First-principles data

crystal, symmetry, system, method, remark, result, experiment
tetragonal SnGa2ZnP4, I-4, temperature: 300, r²SCAN, -, "lattice thermal conductivity along the most conductive direction at room temperature (BTE, r2SCAN) 48.26 W/(m·K); directionally averaged lattice thermal conductivity κl at room temperature for a monoisotopic composition (Peierls–Boltzmann equation, r2SCAN) 53.96 W/(m·K); τ_4ph⁻¹/τ_tot⁻¹ for heat-carrying modes (r2SCAN-BTE, T = 300 K) 11.8 %; r2SCAN BTE mean free path Λ50 at 50% thermal conductivity accumulation at room temperature 489.7 nm; κ_lat along the a axis at room temperature from the phonon Boltzmann equation in r2SCAN 48.26 W/(m·K); r2SCAN lattice thermal conductivity κL in the b direction at room temperature from the phonon Boltzmann equation 48.26 W/(m·K)", -
tetragonal Ga2SiS, I-42d, temperature: 300, r²SCAN, -, "lattice thermal conductivity along the most conductive direction at room temperature (BTE, r2SCAN) 13.84 W/(m·K); directionally averaged lattice thermal conductivity κl at room temperature for a monoisotopic composition (Peierls–Boltzmann equation, r2SCAN) 13.26 W/(m·K); τ_4ph⁻¹/τ_tot⁻¹ for heat-carrying modes (r2SCAN-BTE, T = 300 K) 8.9 %; r2SCAN BTE mean free path Λ50 at 50% thermal conductivity accumulation at room temperature 186.2 nm; κ_lat along the a axis at room temperature from the phonon Boltzmann equation in r2SCAN 12.69 W/(m·K); r2SCAN lattice thermal conductivity κL in the b direction at room temperature from the phonon Boltzmann equation 12.69 W/(m·K)", -
rhombohedral SnPbCuRh2Zr2Li, R3m, temperature: 300, r2SCAN+rVV10, -, "lattice thermal conductivity along the most conductive direction at room temperature (BTE, r2SCAN) 1.29 W/(m·K); directionally averaged lattice thermal conductivity κl at room temperature for a monoisotopic composition (Peierls–Boltzmann equation, r2SCAN) 1.24 W/(m·K); τ_4ph⁻¹/τ_tot⁻¹ for heat-carrying modes (r2SCAN-BTE, T = 300 K) 26.8 %; r2SCAN BTE mean free path Λ50 at 50% thermal conductivity accumulation at room temperature 12.8 nm; κ_lat along the a axis at room temperature from the phonon Boltzmann equation in r2SCAN 1.19 W/(m·K); r2SCAN lattice thermal conductivity κL in the b direction at room temperature from the phonon Boltzmann equation 1.19 W/(m·K)", -
rhombohedral In13Cs3As10, R3m, temperature: 300, r2SCAN+rVV10, -, "lattice thermal conductivity along the most conductive direction at room temperature (BTE, r2SCAN) 1.93 W/(m·K); directionally averaged lattice thermal conductivity κl at room temperature for a monoisotopic composition (Peierls–Boltzmann equation, r2SCAN) 1.80 W/(m·K); τ_4ph⁻¹/τ_tot⁻¹ for heat-carrying modes (r2SCAN-BTE, T = 300 K) 10.4 %; r2SCAN BTE mean free path Λ50 at 50% thermal conductivity accumulation at room temperature 72.9 nm; κ_lat along the a axis at room temperature from the phonon Boltzmann equation in r2SCAN 1.73 W/(m·K); r2SCAN lattice thermal conductivity κL in the b direction at room temperature from the phonon Boltzmann equation 1.73 W/(m·K)", -
AgAuGaAlTe4, I-4, temperature: 300, r²SCAN, -, "lattice thermal conductivity along the most conductive direction at room temperature (BTE, r2SCAN) 0.48 W/(m·K); directionally averaged lattice thermal conductivity κl at room temperature for a monoisotopic composition (Peierls–Boltzmann equation, r2SCAN) 0.44 W/(m·K); τ_4ph⁻¹/τ_tot⁻¹ for heat-carrying modes (r2SCAN-BTE, T = 300 K) 35.0 %; r2SCAN BTE mean free path Λ50 at 50% thermal conductivity accumulation at room temperature 7.9 nm; κ_lat along the a axis at room temperature from the phonon Boltzmann equation in r2SCAN 0.48 W/(m·K); r2SCAN lattice thermal conductivity κL in the b direction at room temperature from the phonon Boltzmann equation 0.48 W/(m·K)", -
trigonal V3Li2Se4, P-3m1, temperature: 300, r²SCAN, without scattering by spins, "lattice thermal conductivity along the most conductive direction at room temperature (BTE, r2SCAN) 8.02 W/(m·K); directionally averaged lattice thermal conductivity κl at room temperature for a monoisotopic composition (Peierls–Boltzmann equation, r2SCAN) 7.67 W/(m·K); κ_lat along the a axis at room temperature from the phonon Boltzmann equation in r2SCAN 8.02 W/(m·K); r2SCAN lattice thermal conductivity κL in the b direction at room temperature from the phonon Boltzmann equation 8.02 W/(m·K); c-axis lattice thermal conductivity at room temperature from the Boltzmann transport equation with r2SCAN 6.12 W/(m·K)", -
pyrite-type ruthenium ditelluride, -, "temperature: 300, grain: 50", r²SCAN, -, "lattice thermal conductivity along the most conductive direction at room temperature (BTE, r2SCAN) 17.00 W/(m·K); directionally averaged lattice thermal conductivity κl at room temperature for a monoisotopic composition (Peierls–Boltzmann equation, r2SCAN) 19.34 W/(m·K); τ_4ph⁻¹/τ_tot⁻¹ for heat-carrying modes (r2SCAN-BTE, T = 300 K) 5.3 %; r2SCAN BTE mean free path Λ50 at 50% thermal conductivity accumulation at room temperature 58.9 nm; κ_lat along the a axis at room temperature from the phonon Boltzmann equation in r2SCAN 17.00 W/(m·K); r2SCAN lattice thermal conductivity κL in the b direction at room temperature from the phonon Boltzmann equation 17.00 W/(m·K)", -
rhombohedral GeSb2Te, R3m, temperature: 300, r2SCAN+rVV10, -, "lattice thermal conductivity along the most conductive direction at room temperature (BTE, r2SCAN) 4.53 W/(m·K); directionally averaged lattice thermal conductivity κl at room temperature for a monoisotopic composition (Peierls–Boltzmann equation, r2SCAN) 3.41 W/(m·K); τ_4ph⁻¹/τ_tot⁻¹ for heat-carrying modes (r2SCAN-BTE, T = 300 K) 16.2 %; r2SCAN BTE mean free path Λ50 at 50% thermal conductivity accumulation at room temperature 23.7 nm; κ_lat along the a axis at room temperature from the phonon Boltzmann equation in r2SCAN 4.53 W/(m·K); r2SCAN lattice thermal conductivity κL in the b direction at room temperature from the phonon Boltzmann equation 4.53 W/(m·K)", -
rhombohedral ScAgTe2, R3m, temperature: 300, r²SCAN, -, "lattice thermal conductivity along the most conductive direction at room temperature (BTE, r2SCAN) 1.59 W/(m·K); directionally averaged lattice thermal conductivity κl at room temperature for a monoisotopic composition (Peierls–Boltzmann equation, r2SCAN) 1.40 W/(m·K); τ_4ph⁻¹/τ_tot⁻¹ for heat-carrying modes (r2SCAN-BTE, T = 300 K) 18.5 %; r2SCAN BTE mean free path Λ50 at 50% thermal conductivity accumulation at room temperature 49.5 nm; κ_lat along the a axis at room temperature from the phonon Boltzmann equation in r2SCAN 1.59 W/(m·K); r2SCAN lattice thermal conductivity κL in the b direction at room temperature from the phonon Boltzmann equation 1.59 W/(m·K)", -
cubic bismuth telluroiodide (BiTeI), F-43m, temperature: 300, r2SCAN+rVV10, -, "lattice thermal conductivity along the most conductive direction at room temperature (BTE, r2SCAN) 0.83 W/(m·K); directionally averaged lattice thermal conductivity κl at room temperature for a monoisotopic composition (Peierls–Boltzmann equation, r2SCAN) 0.84 W/(m·K); τ_4ph⁻¹/τ_tot⁻¹ for heat-carrying modes (r2SCAN-BTE, T = 300 K) 11.0 %; r2SCAN BTE mean free path Λ50 at 50% thermal conductivity accumulation at room temperature 72.1 nm; κ_lat along the a axis at room temperature from the phonon Boltzmann equation in r2SCAN 0.83 W/(m·K); r2SCAN lattice thermal conductivity κL in the b direction at room temperature from the phonon Boltzmann equation 0.83 W/(m·K)", "BiTeI (P3m1): thermal conductivity 0.86 W/(m K) (in the basal plane, 295 K, less the electrons' part)"
tetragonal Pb2RbCs3Si2, P-42c, -, r²SCAN, -, "lattice thermal conductivity along the most conductive direction at room temperature (BTE, r2SCAN) 0.16 W/(m·K)", -
tetragonal ordered CdSe0.5S0.5, I-42d, "temperature: 300, grain: 50", r²SCAN, -, "lattice thermal conductivity along the most conductive direction at room temperature (BTE, r2SCAN) 7.63 W/(m·K); directionally averaged lattice thermal conductivity κl at room temperature for a monoisotopic composition (Peierls–Boltzmann equation, r2SCAN) 7.75 W/(m·K); τ_4ph⁻¹/τ_tot⁻¹ for heat-carrying modes (r2SCAN-BTE, T = 300 K) 37.0 %; r2SCAN BTE mean free path Λ50 at 50% thermal conductivity accumulation at room temperature 211.4 nm; κ_lat along the a axis at room temperature from the phonon Boltzmann equation in r2SCAN 7.59 W/(m·K); r2SCAN lattice thermal conductivity κL in the b direction at room temperature from the phonon Boltzmann equation 7.59 W/(m·K)", -
CuPN2, I-42d, temperature: 300, r²SCAN, -, "lattice thermal conductivity along the most conductive direction at room temperature (BTE, r2SCAN) 17.05 W/(m·K); directionally averaged lattice thermal conductivity κl at room temperature for a monoisotopic composition (Peierls–Boltzmann equation, r2SCAN) 15.14 W/(m·K); τ_4ph⁻¹/τ_tot⁻¹ for heat-carrying modes (r2SCAN-BTE, T = 300 K) 18.1 %; r2SCAN BTE mean free path Λ50 at 50% thermal conductivity accumulation at room temperature 332.7 nm; κ_lat along the a axis at room temperature from the phonon Boltzmann equation in r2SCAN 14.12 W/(m·K); r2SCAN lattice thermal conductivity κL in the b direction at room temperature from the phonon Boltzmann equation 14.12 W/(m·K)", -
cubic CdSeS, P2_13, temperature: 300, r2SCAN+rVV10, -, "lattice thermal conductivity along the most conductive direction at room temperature (BTE, r2SCAN) 2.12 W/(m·K); directionally averaged lattice thermal conductivity κl at room temperature for a monoisotopic composition (Peierls–Boltzmann equation, r2SCAN) 2.14 W/(m·K); τ_4ph⁻¹/τ_tot⁻¹ for heat-carrying modes (r2SCAN-BTE, T = 300 K) 11.1 %; r2SCAN BTE mean free path Λ50 at 50% thermal conductivity accumulation at room temperature 27.1 nm; κ_lat along the a axis at room temperature from the phonon Boltzmann equation in r2SCAN 2.12 W/(m·K); r2SCAN lattice thermal conductivity κL in the b direction at room temperature from the phonon Boltzmann equation 2.12 W/(m·K)", -
tetragonal Al2SiO5, I4_1/amd, temperature: 300, r²SCAN, -, "lattice thermal conductivity along the most conductive direction at room temperature (BTE, r2SCAN) 23.58 W/(m·K); directionally averaged lattice thermal conductivity κl at room temperature for a monoisotopic composition (Peierls–Boltzmann equation, r2SCAN) 18.87 W/(m·K); τ_4ph⁻¹/τ_tot⁻¹ for heat-carrying modes (r2SCAN-BTE, T = 300 K) 6.8 %; r2SCAN BTE mean free path Λ50 at 50% thermal conductivity accumulation at room temperature 29.1 nm; κ_lat along the a axis at room temperature from the phonon Boltzmann equation in r2SCAN 23.58 W/(m·K); r2SCAN lattice thermal conductivity κL in the b direction at room temperature from the phonon Boltzmann equation 23.58 W/(m·K)", "Al2SiO5 (sillimanite, Pnma): thermal conductivity 9.08 W/(m K) (298 K, natural)"
orthorhombic Be2ZnSe2S, Imm2, temperature: 300, r²SCAN, -, "lattice thermal conductivity along the most conductive direction at room temperature (BTE, r2SCAN) 30.90 W/(m·K); directionally averaged lattice thermal conductivity κl at room temperature for a monoisotopic composition (Peierls–Boltzmann equation, r2SCAN) 28.32 W/(m·K); τ_4ph⁻¹/τ_tot⁻¹ for heat-carrying modes (r2SCAN-BTE, T = 300 K) 5.6 %; r2SCAN BTE mean free path Λ50 at 50% thermal conductivity accumulation at room temperature 246.8 nm; κ_lat along the a axis at room temperature from the phonon Boltzmann equation in r2SCAN 23.48 W/(m·K); r2SCAN lattice thermal conductivity κL in the b direction at room temperature from the phonon Boltzmann equation 30.90 W/(m·K)", -
ZnPd3O7, R-3, temperature: 300, r²SCAN, -, "lattice thermal conductivity along the most conductive direction at room temperature (BTE, r2SCAN) 53.85 W/(m·K); directionally averaged lattice thermal conductivity κl at room temperature for a monoisotopic composition (Peierls–Boltzmann equation, r2SCAN) 40.37 W/(m·K); τ_4ph⁻¹/τ_tot⁻¹ for heat-carrying modes (r2SCAN-BTE, T = 300 K) 6.0 %; r2SCAN BTE mean free path Λ50 at 50% thermal conductivity accumulation at room temperature 259.0 nm; κ_lat along the a axis at room temperature from the phonon Boltzmann equation in r2SCAN 53.85 W/(m·K); r2SCAN lattice thermal conductivity κL in the b direction at room temperature from the phonon Boltzmann equation 53.85 W/(m·K)", -
stishovite (SiO2), P42/mnm, temperature: 300, r²SCAN, -, "lattice thermal conductivity along the most conductive direction at room temperature (BTE, r2SCAN) 119.55 W/(m·K); directionally averaged lattice thermal conductivity κl at room temperature for a monoisotopic composition (Peierls–Boltzmann equation, r2SCAN) 85.79 W/(m·K); τ_4ph⁻¹/τ_tot⁻¹ for heat-carrying modes (r2SCAN-BTE, T = 300 K) 2.1 %; r2SCAN BTE mean free path Λ50 at 50% thermal conductivity accumulation at room temperature 49.1 nm; κ_lat along the a axis at room temperature from the phonon Boltzmann equation in r2SCAN 66.17 W/(m·K); r2SCAN lattice thermal conductivity κL in the b direction at room temperature from the phonon Boltzmann equation 66.17 W/(m·K)", "thermal conductivity 80 W/(m K) (single crystal, 295 K, time-domain thermoreflectance)"
hexagonal ZnMg2N2, P6_3/mmc, "temperature: 300, grain: 20", r²SCAN, -, "lattice thermal conductivity along the most conductive direction at room temperature (BTE, r2SCAN) 16.79 W/(m·K); directionally averaged lattice thermal conductivity κl at room temperature for a monoisotopic composition (Peierls–Boltzmann equation, r2SCAN) 15.70 W/(m·K); τ_4ph⁻¹/τ_tot⁻¹ for heat-carrying modes (r2SCAN-BTE, T = 300 K) 3.6 %; r2SCAN BTE mean free path Λ50 at 50% thermal conductivity accumulation at room temperature 35.8 nm; κ_lat along the a axis at room temperature from the phonon Boltzmann equation in r2SCAN 16.79 W/(m·K); r2SCAN lattice thermal conductivity κL in the b direction at room temperature from the phonon Boltzmann equation 16.79 W/(m·K)", -
orthorhombic AlGeBO5, Pnnm, temperature: 300, r²SCAN, -, "lattice thermal conductivity along the most conductive direction at room temperature (BTE, r2SCAN) 23.11 W/(m·K); directionally averaged lattice thermal conductivity κl at room temperature for a monoisotopic composition (Peierls–Boltzmann equation, r2SCAN) 19.89 W/(m·K); τ_4ph⁻¹/τ_tot⁻¹ for heat-carrying modes (r2SCAN-BTE, T = 300 K) 4.6 %; r2SCAN BTE mean free path Λ50 at 50% thermal conductivity accumulation at room temperature 126.5 nm; κ_lat along the a axis at room temperature from the phonon Boltzmann equation in r2SCAN 15.54 W/(m·K); r2SCAN lattice thermal conductivity κL in the b direction at room temperature from the phonon Boltzmann equation 19.72 W/(m·K)", -
rhombohedral SnAl3KP4, R3m, temperature: 300, r2SCAN+rVV10, -, "lattice thermal conductivity along the most conductive direction at room temperature (BTE, r2SCAN) 16.74 W/(m·K); directionally averaged lattice thermal conductivity κl at room temperature for a monoisotopic composition (Peierls–Boltzmann equation, r2SCAN) 12.30 W/(m·K); τ_4ph⁻¹/τ_tot⁻¹ for heat-carrying modes (r2SCAN-BTE, T = 300 K) 12.1 %; r2SCAN BTE mean free path Λ50 at 50% thermal conductivity accumulation at room temperature 32.8 nm; κ_lat along the a axis at room temperature from the phonon Boltzmann equation in r2SCAN 16.74 W/(m·K); r2SCAN lattice thermal conductivity κL in the b direction at room temperature from the phonon Boltzmann equation 16.74 W/(m·K)", -
IrPTe, P213, temperature: 300, r²SCAN, -, "lattice thermal conductivity along the most conductive direction at room temperature (BTE, r2SCAN) 36.32 W/(m·K); directionally averaged lattice thermal conductivity κl at room temperature for a monoisotopic composition (Peierls–Boltzmann equation, r2SCAN) 39.09 W/(m·K); four-phonon contribution to the total scattering rate of heat-carrying phonons at room temperature (r2SCAN) 4 %; r2SCAN BTE mean free path Λ50 at 50% thermal conductivity accumulation at room temperature 166.5 nm; κ_lat along the a axis at room temperature from the phonon Boltzmann equation in r2SCAN 36.32 W/(m·K); r2SCAN lattice thermal conductivity κL in the b direction at room temperature from the phonon Boltzmann equation 36.32 W/(m·K)", -
tetragonal CdHgAs2P2, P4_1, temperature: 300, r²SCAN, -, "lattice thermal conductivity along the most conductive direction at room temperature (BTE, r2SCAN) 1.33 W/(m·K); directionally averaged lattice thermal conductivity κl at room temperature for a monoisotopic composition (Peierls–Boltzmann equation, r2SCAN) 1.32 W/(m·K); τ_4ph⁻¹/τ_tot⁻¹ for heat-carrying modes (r2SCAN-BTE, T = 300 K) 14.8 %; r2SCAN BTE mean free path Λ50 at 50% thermal conductivity accumulation at room temperature 144.5 nm; κ_lat along the a axis at room temperature from the phonon Boltzmann equation in r2SCAN 1.33 W/(m·K); r2SCAN lattice thermal conductivity κL in the b direction at room temperature from the phonon Boltzmann equation 1.33 W/(m·K)", -
scheelite-type hafnium germanate, -, temperature: 300, r²SCAN, -, "lattice thermal conductivity along the most conductive direction at room temperature (BTE, r2SCAN) 13.70 W/(m·K); directionally averaged lattice thermal conductivity κl at room temperature for a monoisotopic composition (Peierls–Boltzmann equation, r2SCAN) 12.46 W/(m·K); τ_4ph⁻¹/τ_tot⁻¹ for heat-carrying modes (r2SCAN-BTE, T = 300 K) 2.1 %; r2SCAN BTE mean free path Λ50 at 50% thermal conductivity accumulation at room temperature 56.6 nm; κ_lat along the a axis at room temperature from the phonon Boltzmann equation in r2SCAN 13.70 W/(m·K); r2SCAN lattice thermal conductivity κL in the b direction at room temperature from the phonon Boltzmann equation 13.70 W/(m·K)", -